1. rhombohedral Mg2TiGeSe6 (R3): MACE-MPA-0 (machine-learned potential) elastic constant C11 72.96 GPa, elastic constant C12 53.38 GPa, elastic constant C13 31.04 GPa, elastic constant C33 58.97 GPa, elastic constant C44 7.38 GPa
2. MgCdSTe (P3m1), +3% biaxial strain in the (0001) plane, other dimensions held: HSE06 calculated band gap 1.48 eV
3. LaNi2Sn2 (I4/mmm): rev-vdW-DF2 volume 20.8 Å³ per atom
4. β-ZrPt: PW91 density of states within about 0.2 eV of the Fermi level 1.026 states/eV per atom, mean Fermi velocity 5.492 10⁵ m/s
5. orthorhombic Hf2SiNb2N5 (Immm): PBEsol density 10.25 g/cm³, mean distance to the nearest neighbour 2.113 Å, lattice constant a 2.965 Å, lattice constant b 4.382 Å, lattice constant c 15.98 Å, mean distance from the Si site to its 6 nearest neighbours 2.035 Å
6. tetragonal AlCu (P4/mmm), (110) plane strained biaxially by -2%: PBE density of states within about 0.2 eV of the Fermi level 0.315 states/eV per atom, mean Fermi velocity 9.222 10⁵ m/s, energy relative to the unstrained cell 8.832 meV/atom, mean in-plane stress, positive in tension -5.415 GPa
7. CdZnTe2 (Pmm2), +0.5% biaxial strain in the (001) plane: PET-MAD-S 1.6 (machine-learned potential) energy relative to the unstrained cell 0.257 meV/atom, mean in-plane stress, positive in tension 0.255 GPa
8. Bi2S3, sheet, +1% biaxial strain in its plane: GLLB-SC calculated smallest direct gap 2.483 eV
9. GaAlO3 (R-3): SevenNet-l3i5 (machine-learned potential) elastic constant C44 86.33 GPa
10. orthorhombic ordered Mg0.25Zn0.75Te (Amm2), (001) plane strained biaxially by -0.75%: PBE+D3(BJ) volume 29.4 Å³ per atom
11. trigonal CSi3O8 (P3m1): PBEsol (remark: doubtful) hole mass (harmonic mean over directions) 1.343 m_e
12. ZrNb2N3 (P-3m1): PBEsol energy of formation -1.46 eV per atom
13. RbLaHf2O6 (P4/mmm): MACE-MPA-0 (machine-learned potential) lowest optical phonon at the zone centre (negative if imaginary) -75.51 cm⁻¹
14. trigonal ZrSeTe (P3m1): LDA density of states within about 0.2 eV of the Fermi level 0.273 states/eV per atom, mean Fermi velocity 4.509 10⁵ m/s
15. CdO (P4/nmm): PBE+D3(BJ) (remark: without LO-TO splitting) top optical phonon 445 cm⁻¹ [lab value: CdO (rocksalt, Fm-3m): highest zone-centre phonon = 262 cm⁻¹ (infrared measurements)]
16. MgSiO3 (R3c): rigid-ion Morse (force field) elastic constant C44 77.34 GPa, Poisson's ratio (Hill average) 0.305, longitudinal speed of sound in a polycrystal 9.423 km/s, transverse speed of sound in a polycrystal 4.991 km/s, elastic Debye temperature 801.5 K [lab value: MgSiO3 (bridgmanite, Pnma): transverse speed of sound = 6.69 km/s; MgSiO3 (enstatite, Pbca): Poisson's ratio = 0.22; MgSiO3 (perovskite, Pnma): longitudinal speed of sound = 10.94 km/s (298 K); MgSiO3 (phase not stated): Debye temperature = 710 K]
17. tetragonal NbTiN2 (P4/mmm): LDA volume 9.8 Å³ per atom
18. tetragonal CrFeCo3Cu3 (P-4m2): MACE-MPA-0 (machine-learned potential) elastic constant C44 107.2 GPa
19. BaCaHf2O6 (Fm-3m): PBEsol shear modulus (Hill average) 105.3 GPa, Young's modulus (Hill average) 263.7 GPa, elastic constant C11 370.3 GPa, elastic constant C12 80.39 GPa, elastic constant C44 84.90 GPa
20. Li2HgI4 (P-42m): LAK (remark: doubtful: it includes the strain energy of another functional's geometry) energy of formation -1.05 eV per atom
21. monoclinic ordered In0.875Al0.125N (Cm): r2SCAN mean electron mass 0.06 electron masses
22. orthorhombic B4P2AsSb (Pmm2), -1% [001] uniaxial strain: PBEsol (remark: without LO-TO splitting) top optical phonon 738 cm⁻¹
23. orthorhombic Cu5NiSn2 (Pmm2): BLYP volume 15.4 Å³ per atom
24. monoclinic ordered MoSi0.5Ge1.5 (Pm): PBE density of states within about 0.4 eV of the Fermi level 0.141 states/eV per atom